Formula  Space group  measured  Functional  Mean atomic volume [Å3/atom]
cinnabar-type CdTe  P3121  CdTe (F-43m): volume = 34.01 Å³/atom (diffraction)  CHGNet 0.3.0 (machine-learned potential)  32.6
tetragonal Pb2ZrTiO6  P4/mmm  -  PET-OMAD-S (machine-learned potential)  13.2